First-principles data

When PbPt<sub>6</sub>Si<sub>2</sub> (space group P-6) is calculated with r²SCAN, the density of states within about 0.2 eV of the Fermi level is 0.187 states/eV per atom.

We ran GGA-PBE on Sc<sub>2</sub>YN<sub>3</sub> (space group P-3m1) (-2.4% (0001) biaxial strain, out-of-plane dimension fixed) and found that its energy relative to the unstrained cell is 22.31 meV/atom and its mean in-plane stress, positive in tension is -12.18 GPa.

When Li<sub>2</sub>SbNbO<sub>6</sub> (space group R-3) is calculated with GGA-PBEsol, the hole mass (harmonic mean over directions) is 2.073 m_e.

When BiIn (space group Immm) (+0.5% uniaxial deformation along [100]) is calculated with MACE-MPA-0 (machine-learned potential), the energy relative to the unstrained cell is 0.110 meV/atom and the uniaxial stress, positive in tension is 0.228 GPa.

We ran HSE06@PBE on anti-Ruddlesden–Popper Ca<sub>4</sub>As<sub>2</sub>O (+2% uniaxial deformation along [001]) and found that its theoretical smallest direct gap is 2.373 eV.

When Ru<sub>3</sub>Mn (space group P4/mmm) is calculated with PET-OMat-S (machine-learned potential), the lowest optical phonon at the zone centre (negative if imaginary) is 118.2 cm⁻¹.

We ran GGA-PBEsol on Cd<sub>3</sub>SeTe<sub>2</sub> (space group Imm2) (+1.5% (010) biaxial strain) and found that its mean electron mass is 0.05 electron masses.

When beta-Ge<sub>3</sub>N<sub>4</sub> is calculated with HSE06@PBE, the theoretical band gap is 3.6 eV.

When TaSi<sub>4</sub>CGe<sub>4</sub> (space group R3m) is calculated with PET-MAD-S 1.6 (machine-learned potential), the shear modulus (Hill average) is 33.73 GPa, the Young's modulus (Hill average) is 89.25 GPa, the elastic constant C11 is 119.4 GPa, the elastic constant C12 is 44.34 GPa, the elastic constant C13 is 68.67 GPa and the elastic constant C33 is 184.2 GPa.

When MgHg2ZnSe4 (space group C2) is calculated with GGA-PBE, the hole mass (harmonic mean over directions) is 0.121 m_e.

We ran DFT-LDA on ilmenite-type TaLiO<sub>3</sub> (space group R-3) and found that its hole mass (harmonic mean over directions) is 1.654 m_e.

In the lab, ZnNi4Zr (F-43m) shows a = 6.792 Å (powder, X-ray diffraction). We ran GGA-PBEsol on ZnNi<sub>4</sub>Zr (space group F-43m) and found that its lattice constant a is 6.685 Å, its density is 8.701 g/cm³ and its mean distance to the nearest neighbour is 2.489 Å.

We ran GGA-PBE on eta-Sn<sub>4</sub>Au (space group Ccce) (-3.6% (100) biaxial strain, out-of-plane dimension fixed) and found that its mean distance to the nearest neighbour is 2.835 Å, its shortest distance from Sn to its first shell of neighbours is 2.835 Å and its longest distance from Sn to its first shell of neighbours is 3.004 Å.

We ran GGA-PBEsol on GeSi<sub>6</sub>C<sub>7</sub> (space group R3m) and found that its mean electron mass is 0.41 electron masses.

We ran PET-MAD-S 1.6 (machine-learned potential) on BiSbTe<sub>2</sub> (space group P3m1) (remark: doubtful: it includes the strain energy of another functional's geometry) and found that its energy of formation is -0.1 eV per atom.

When HfZn2 (space group Fd-3m) (on the lattice of HfW2) is calculated with SevenNet-l3i5 (machine-learned potential) (remark: without LO-TO splitting), the top optical phonon is 193 cm⁻¹.

We ran PET-OMat-S (machine-learned potential) on ordered Ru<sub>2</sub>Sb<sub>0.5</sub>P<sub>0.5</sub> (space group P4mm) and found that its lowest optical phonon at the zone centre (negative if imaginary) is 91.56 cm⁻¹.

When ordered Ge<sub>0.5</sub>Si<sub>0.5</sub>O<sub>2</sub> (space group I4<sub>1</sub>md) is calculated with HSE06@PBE, the theoretical smallest direct gap is 4.595 eV.

We ran GGA-PBEsol on BaSi6N8 (space group Imm2) and found that its volume is 12 Å³ per atom.

We ran GGA-PBE on Co<sub>4</sub>Rh (space group R-3m) (+1.5% uniaxial deformation along [0001]) and found that its density of states within about 0.2 eV of the Fermi level is 1.214 states/eV per atom, its spin polarisation near the Fermi level is -50.14 % and its largest spin moment on one atom is 1.779 μB.

When NbO2 (I41/a) is measured, the volume is 11.71 Å³/atom (diffraction). We ran GGA-PBEsol on NbO<sub>2</sub> (space group Pbcn) and found that its volume is 12 Å³ per atom.

We ran HSE on a nanosheet of ordered Hf<sub>0.5</sub>Zr<sub>0.5</sub>Se<sub>2</sub> (uniaxial Δa/a<sub>0</sub> = +3%, with a the shortest lattice vector) and found that its theoretical smallest direct gap is 1.191 eV.

When NbTa<sub>2</sub>N<sub>3</sub> (space group P-62m) is calculated with revPBE, the density of states within about 0.2 eV of the Fermi level is 0.129 states/eV per atom.

When Ag2BaS2 (P-3m1) is measured, the volume is 23.97 Å³/atom (diffraction). When Ag<sub>2</sub>BaS<sub>2</sub> (space group P-3m1) is calculated with MACE-MPA-0 (machine-learned potential), the volume is 25 Å³ per atom.

We ran r²SCAN on AlGa<sub>5</sub>P<sub>5</sub>Sb (space group P3m1) and found that its elastic constant C44 is 39.98 GPa.

When Bi<sub>2</sub>MnSe<sub>4</sub> (space group C2/m) is calculated with GGA-PBE, the net moment is 0.7 μB per atom.

When ZrSi<sub>2</sub>C<sub>3</sub> (space group I-4m2) is calculated with r²SCAN (remark: doubtful), the hole mass (harmonic mean over directions) is 0.625 m_e.

Measurements on CuTi (P4/nmm) at ambient pressure find a volume of 14.22 Å³/atom (diffraction). We ran DFT-LDA on γ-CuTi (space group P4/nmm) (at 15 GPa) and found that its volume is 12 Å³ per atom.

When double perovskite YNaCs<sub>2</sub>Cl<sub>6</sub> is calculated with GGA-PBE, the mean electronic relative permittivity is 2.692, the long-wavelength refractive index (mean over directions) is 1.641 and the birefringence (extraordinary less ordinary index) is 0.000.

Experiment gives GaCuSe2 (I-42d) a volume of 21.76 Å³/atom (293 K, diffraction). When chalcopyrite GaCuSe<sub>2</sub> (space group I-42d) is calculated with MACE-MPA-0 (machine-learned potential), the volume is 23 Å³ per atom.

We ran GGA-PBE on VZrC<sub>2</sub> (space group P4/mmm) and found that its density of states within about 0.2 eV of the Fermi level is 0.493 states/eV per atom and its mean Fermi velocity is 3.922 10⁵ m/s.

We ran SCAN on ω-WB<sub>2</sub> and found that its density of states within about 0.4 eV of the Fermi level is 0.255 states/eV per atom.